crystal & space group & system & theory & remark & result & measured \\
\hline
Ti3InN & Pm-3m & +2.25% uniaxial strain along [110] & GGA-PBEsol & - & crystallographic density D$_x$ 6.295 g/cm^3; nearest-neighbor distance averaged over all atoms 2.242 Å; shortest N–neighbor distance in the first coordination shell 2.045 Å; longest N–neighbour distance in the first coordination sphere 2.096 Å; average lateral strain -0.854 % & unstrained Ti3InN (cubic, Pm-3m): density 6.15 g/cm³ (X-ray density) \\
CdBeSSe & R3m & - & GGA-PBEsol & - & crystallographic density D$_x$ 4.692 g/cm^3; nearest-neighbor distance averaged over all atoms 2.283 Å; lattice parameter a 3.810 Å; lattice parameter c 19.63 Å; mean distance d$_{avg}$ of the 4 nearest atoms from the Be site 2.254 Å & - \\
TaV$_2$N$_3$ & P$\bar{6}$m2 & - & GGA-PBEsol & - & crystallographic density D$_x$ 9.797 g/cm^3; nearest-neighbor distance averaged over all atoms 2.090 Å; lattice parameter a 2.799 Å; lattice parameter c 8.114 Å; mean distance d$_{avg}$ of the 6 nearest atoms from the V site 2.072 Å & - \\
Al2B3P5 & R3m & - & GGA-PBEsol & - & crystallographic density D$_x$ 2.695 g/cm^3; nearest-neighbor distance averaged over all atoms 2.042 Å; lattice parameter a 3.432 Å; lattice parameter c 43.72 Å; mean first-shell distance at the P site 2.036 Å & - \\
Na$_6$CdBr$_8$ & Fm$\bar{3}$m & - & GGA-PBEsol & - & crystallographic density D$_x$ 3.573 g/cm^3; nearest-neighbor distance averaged over all atoms 2.874 Å; lattice parameter a 11.82 Å; mean first-shell distance at the Br site 2.934 Å & - \\
Ag$_4$PdAuSn$_2$ & Pm & - & GGA-PBEsol & - & crystallographic density D$_x$ 11.41 g/cm^3; nearest-neighbor distance averaged over all atoms 2.862 Å; lattice parameter a 5.046 Å; unit-cell edge length b 4.723 Å; lattice parameter c 5.936 Å; conventional unit cell angle β 90.01 degrees & - \\
W$_4$Ti & I4/m & - & GGA-PBE & - & crystallographic density D$_x$ 16.19 g/cm^3; nearest-neighbor distance averaged over all atoms 2.741 Å; lattice parameter a 7.119 Å; lattice parameter c 3.170 Å; mean distance d$_{avg}$ of the 8 nearest atoms from the Ti site 2.772 Å & - \\
Cu & Fm-3m & - & GGA-PBEsol & - & crystallographic density D$_x$ 9.308 g/cm^3; nearest-neighbor distance averaged over all atoms 2.522 Å; lattice parameter a 3.566 Å; mean distance d$_{avg}$ of the 12 nearest atoms from the Cu site 2.522 Å & density 8.933 g/cm³ (polycrystal, drawn wire), a = 3.61 Å (fcc, 298 K) \\
Cu$_6$TaNbSe$_8$ & P$\bar{4}$2m & - & GGA-PBEsol & - & crystallographic density D$_x$ 6.067 g/cm^3; nearest-neighbor distance averaged over all atoms 2.434 Å; lattice parameter a 5.605 Å; lattice parameter c 11.21 Å; mean distance d$_{avg}$ of the 4 nearest atoms from the Se site 2.436 Å & - \\
InN & F$\bar{4}$3m & - & GGA-PBE & - & crystallographic density D$_x$ 6.689 g/cm^3; nearest-neighbor distance averaged over all atoms 2.182 Å; lattice parameter a 5.039 Å; shortest distance between indium and a neighbouring atom 2.182 Å & density 6.97 g/cm³ (cubic, X-ray), a = 4.98 Å (3C, 298 K) \\
Cu$_2$CdO$_4$ & Fd$\bar{3}$m & - & LDA & - & crystallographic density D$_x$ 6.595 g/cm^3; nearest-neighbor distance averaged over all atoms 1.992 Å; lattice parameter a 8.487 Å; shortest distance between copper and a neighbouring atom 1.970 Å & - \\
CoCl$_2$ & C2/m & - & rev-vdW-DF2 & not the ground state & crystallographic density D$_x$ 3.588 g/cm^3; nearest-neighbor distance averaged over all atoms 2.405 Å; lattice parameter a 6.123 Å; unit-cell edge length b 3.469 Å; lattice parameter c 6.028 Å; conventional unit cell angle β 110.2 degrees & CoCl2 (hexagonal, R-3m): density 3.356 g/cm³ (298 K) \\
Hg$_2$BiI & R3m & - & GGA-PBE & - & crystallographic density D$_x$ 7.161 g/cm^3; nearest-neighbor distance averaged over all atoms 2.953 Å; lattice parameter a 5.015 Å; lattice parameter c 23.54 Å; mean distance d$_{avg}$ of the 4 nearest atoms from the I site 3.298 Å & - \\
PbTiN$_2$ & P$\bar{6}$m2 & - & GGA-PBE & - & crystallographic density D$_x$ 7.582 g/cm^3; nearest-neighbor distance averaged over all atoms 2.231 Å; lattice parameter a 3.864 Å; lattice parameter c 4.796 Å; mean distance d$_{avg}$ of the 5 nearest atoms from the Pb site 2.298 Å & - \\
YRu2 & P63/mmc & - & r²SCAN & - & crystallographic density D$_x$ 9.125 g/cm^3; nearest-neighbor distance averaged over all atoms 2.759 Å; lattice parameter a 5.230 Å; lattice parameter c 8.942 Å; mean distance d$_{avg}$ of the 6 nearest atoms from the Ru site 2.666 Å & a = 5.256, c = 8.792 Å (C14) \\
paraelectric LiNbO$_3$ & - & - & GGA-PBEsol & - & crystallographic density D$_x$ 4.642 g/cm^3; nearest-neighbor distance averaged over all atoms 1.972 Å; lattice parameter a 5.184 Å; lattice parameter c 13.64 Å; shortest distance between niobium and a neighbouring atom 1.979 Å & a = 5.138, c = 13.499 Å (diffraction); LiNbO3 (trigonal 3m, R3c): density 4.64 g/cm³ (single crystal) \\
TaGe & P6$_3$/mmc & - & GGA-PBEsol & - & crystallographic density D$_x$ 12.76 g/cm^3; nearest-neighbor distance averaged over all atoms 2.703 Å; lattice parameter a 3.046 Å; lattice parameter c 8.209 Å; mean distance d$_{avg}$ of the 6 nearest atoms from the Ta site 2.703 Å & - \\
β-CuBr & P6$_3$mc & - & PBE+D3(BJ) & - & crystallographic density D$_x$ 5.281 g/cm^3; nearest-neighbor distance averaged over all atoms 2.438 Å; lattice parameter a 3.977 Å; lattice parameter c 6.586 Å; shortest distance between copper and a neighbouring atom 2.438 Å & a = 4.06 Å (hP4); CuBr (zincblende, F-43m): density 5.17 g/cm³ \\
HgZnTe2 & P3m1 & - & GGA-PBEsol & - & crystallographic density D$_x$ 6.938 g/cm^3; nearest-neighbor distance averaged over all atoms 2.685 Å; lattice parameter a 4.434 Å; lattice parameter c 7.325 Å; mean distance d$_{avg}$ of the 4 nearest atoms from the Te site 2.729 Å & - \\
LaPbAlTiO$_6$ & P4/nmm & - & r²SCAN & - & crystallographic density D$_x$ 7.421 g/cm^3; nearest-neighbor distance averaged over all atoms 2.067 Å; lattice parameter a 5.477 Å; lattice parameter c 7.714 Å & - \\
TlAl$_7$ & R$\bar{3}$m & - & LDA & - & crystallographic density D$_x$ 4.611 g/cm^3; nearest-neighbor distance averaged over all atoms 2.807 Å; lattice parameter a 2.943 Å; lattice parameter c 56.65 Å; mean distance d$_{avg}$ of the 12 nearest atoms from the Tl site 3.108 Å & - \\
Fe & Fm$\bar{3}$m & - & GGA-PBEsol & doubtful & crystallographic density D$_x$ 9.266 g/cm^3; nearest-neighbor distance averaged over all atoms 2.419 Å; lattice parameter a 3.421 Å; mean distance d$_{avg}$ of the 12 nearest atoms from the Fe site 2.419 Å & a = 3.59 Å (γ, fcc); Fe (Im-3m): density 7.86 g/cm³ (pure) \\
Ti$_5$RhAl$_{10}$ & P4mm & - & r²SCAN & - & crystallographic density D$_x$ 4.105 g/cm^3; nearest-neighbor distance averaged over all atoms 2.741 Å; lattice parameter a 3.909 Å; lattice parameter c 16.20 Å; mean distance d$_{avg}$ of the 12 nearest atoms from the Rh site 2.738 Å & - \\
Sr$_2$HfFeO$_6$ & Fm$\bar{3}$m & - & r²SCAN & - & crystallographic density D$_x$ 6.960 g/cm^3 & - \\